crystal, space group, case, theory, remark, result, measured
As4S3O, "P1, No. 1", -, rVV10, -, VRH shear modulus G 12.14 GPa; Hill-averaged Young's modulus 31.30 GPa; maximum zone-centre phonon frequency ω_max of the modelled cell 468.9 cm-1; isotropic Poisson ratio (VRH) 0.290, -
Al, R-3m, "(0001) surface, 14.0 Å film", HISS, -, theoretical energy band gap 0.00 eV, "bulk Al (phase not stated): band gap = 0 eV (a metal, no gap)"
Mg9La16Y2, Cm, far pair, HSE06 hybrid DFT, doubtful: it includes the strain energy of another functional's geometry, energy change ΔE on forming the pair from isolated defects -0.043 eV, -
LaInZnTe3, P21/m, -, HSE06 hybrid DFT, -, bulk modulus B 18 GPa, -
Ti6Pb2O, "P-3m1, No. 164", -, MACE-MPA-0 (machine-learned potential), -, bulk modulus B 122 GPa, -
KNa2LaCl6, "R3, No. 146", "Pb_Na (site 1 of 2), substitution level 1/6", BLYP, -, net magnetic moment of the simulation cell (spin only) 1 μB; maximum site-projected spin moment 0.298 μB, -
SnPtSSe3, "P3m1, No. 156", "neutral V_Sn, periodic cell with 24 atoms", rev-vdW-DF2, -, electronic density of states near the Fermi level (within about 0.4 eV) 0.552 states/eV per atom, -
zircon (ZrSiO4), -, "Be_Si, x_Be = 25%", mBEEF, -, theoretical widest DOS gap near the Fermi level E_F 4.484 eV; theoretical electronic gap between occupied and empty levels 0.000 eV, undoped ZrSiO4 (I41/amd): band gap = 7.1 eV (estimate from synchrotron-excited luminescence spectra)